r²SCAN predicts that Hf₄CO₃ (Pm3̄m) has a formation energy from the elements of -1.97 eV per atom.
PBEsol+D3(BJ) predicts that alpha-Li₂O (uniaxially strained by +1% along [001]) has an atomic volume of 7.8 Å3/atom. In experiments on unstrained Li2O (Fm-3m), the volume is 8.26 Å³/atom (diffraction).
LDA gives SnCa₂Se₃ (P3̄m1) an effective mass of electrons of 0.22 m_e.
PBEsol predicts that AgPbTeF (P4/nmm) (at 3 GPa) (remark: without LO-TO splitting) has a highest-frequency Γ mode without LO–TO splitting of 239 cm-1.
PBEsol gives RhSrGeSi₂ (I4mm) an atomic volume of 18.4 Å3/atom.
PBEsol predicts that SnGe₄C (I4̄m2) (under 3 GPa) (remark: without LO-TO splitting) has a highest-frequency Γ mode without LO–TO splitting of 479 cm-1.
HSE06 predicts that GaAlLi₂I₈ (C2) has a calculated band gap of 3.81 eV.
PBEsol predicts that Ni₄Sr₃BaSi₄ (I4mm) (under 1 GPa) has a lowest optical-branch frequency at the BZ center (negative for an imaginary mode) of 79.90 cm-1.